compound  symmetry  case  theory  remark  result  expt.
NaLuAs₂O₆  No. 146  -  HSE06  -  theoretical smallest valence-to-conduction band gap at the same k-point 2.436 eV  -
LaMn₂Al₂C  No. 123  -  PBEsol+SOC  doubtful: the result may owe much to the strain of another method's geometry  density of states within about 0.4 eV of the Fermi energy 0.592 states/eV per atom; highest spin moment of any atom 1.168 μ_B  -
2H-silicon carbide  -  +1.2% shear strain between [11-20] and [1-100]  HSE06  -  theoretical smallest valence-to-conduction band gap at the same k-point 5.069 eV  unstrained SiC (cubic, F-43m): smallest direct gap = 6.0 eV (300 K)
SrRu2O6  P-31m  +0.75% shear strain between [1-100] and [0001]  PET-OMAD-S (machine-learned potential)  -  E_strain 0.086 meV per atom; tangential stress 0.296 GPa  -
WAl  No. 123  on the lattice of TiAl  PBEsol  without LO-TO splitting  highest phonon wavenumber at q = 0 (without LO–TO splitting) 329 cm-1  -
MnSn₄  No. 69  -  optB86b-vdW  -  total magnetic moment per atom 0.00 μB per atom  -
HfCuIn  No. 186  -  r²SCAN  -  density ρ 10.64 g cm⁻³; mean NN distance 2.666 Å; unit cell dimension a 4.392 Å; c-axis length 6.666 Å; mean distance between the indium site and the 10 closest atoms 2.876 Å  -
Cs₃AuI₂  No. 139  -  PET-MAD-S 1.6 (machine-learned potential)  -  lowest zone-centre optic mode frequency (negative when imaginary) 16.38 cm-1  -
Sr₄SnS₅  No. 166  -  PBEsol  -  formation energy -1.84 eV atom⁻¹  -
RbKAuP  No. 11  -  PET-OMAD-S (machine-learned potential)  -  formation energy -0.45 eV atom⁻¹  -
W₅Ag  No. 65  +1% biaxial strain in the (001) plane  HISS  -  theoretical band-gap energy 0.00 eV  -
CsAgPbF₆  No. 149  -  r²SCAN  -  formation energy -2.16 eV atom⁻¹  -
Nb2WMo  Fm-3m  -  r²SCAN  -  lowest zone-centre optic mode frequency (negative when imaginary) 176.8 cm-1  -
niobium  No. 227  -  PET-MAD-S 1.6 (machine-learned potential)  -  volume 18.6 Å³ per atom  Nb (Im-3m): volume = 18.56 Å³/atom (diffraction)
lithium metatitanate  No. 65  on the lattice of Li2ZrO3  r²SCAN  -  lowest zone-centre optic mode frequency (negative when imaginary) -359.7 cm-1  -
Mg₂ZnO₃  No. 139  +1.6% uniaxial strain along [001]  PET-OMat-S+D3(BJ) (machine-learned potential)  -  E_strain 1.591 meV per atom; uniaxial stress (tension positive) 3.226 GPa  -
WRu2Cu  Fm-3m  -  MACE-MPA-0 (machine-learned potential)  -  lowest zone-centre optic mode frequency (negative when imaginary) 130.2 cm-1  -
full-Heusler TiRu₂Ge  -  -  LDA  -  density of states within about 0.2 eV of the Fermi energy 0.050 states/eV per atom  -
VNbN₂  No. 25  -  PBEsol  doubtful  λep 0.097; average distance an electron travels between collisions at 300 K 25.93 nm  -
Ca₂SeH₂  No. 139  -  HSE06  -  volume 16.9 Å³ per atom  -
SrZnInSi₂  No. 44  -  r²SCAN  -  volume 21.6 Å³ per atom  -
CaHf₂Pt₂  No. 139  -  PBEsol  -  lowest zone-centre optic mode frequency (negative when imaginary) 107.8 cm-1  -
Ba₂Al₇Si  No. 115  -  PBEsol  without LO-TO splitting  highest phonon wavenumber at q = 0 (without LO–TO splitting) 351 cm-1  -
KYS₂  No. 166  -  PBEsol  -  largest normal-mode wavenumber at the simulation cell's Brillouin-zone center 269.4 cm-1  -